{"compound": "Li2MgGeO4", "space_group": "P2/c", "method": "HSE06", "theoretical energy gap [eV]": 5.8, "experiment": "Li2MgGeO4 (orthorhombic Pmn2_1, Pmn21): band gap = 5.47 eV (powder, 300 K, diffuse reflectance spectroscopy)"}
{"compound": "LaPdSi", "space_group": "P-6m2", "method": "PBEsol", "theoretical energy gap [eV]": 0.0}
{"compound": "Sr4O3(O2)", "space_group": "R-3m", "method": "HSE06", "theoretical energy gap [eV]": 0.1}
{"compound": "SrBO2(ClO2)", "space_group": "Cm", "method": "GW (G₀W₀@r²SCAN)", "theoretical energy gap [eV]": 6.3}
{"compound": "thorium phosphide Th3P4", "space_group": "I-43d", "method": "r²SCAN+rVV10", "theoretical energy gap [eV]": 0.5, "experiment": "band gap = 0.44 eV (experimental value quoted from Schoenes et al.)"}
{"compound": "AlO(OH)", "space_group": "Cmc21", "method": "HSE06", "theoretical energy gap [eV]": 7.3}
{"compound": "intermetallic Li2Tl2In", "space_group": "I4/mmm", "method": "r²SCAN", "theoretical energy gap [eV]": 0.0}
{"compound": "double perovskite Ba2YSbO6", "method": "HSE06", "theoretical energy gap [eV]": 5.8}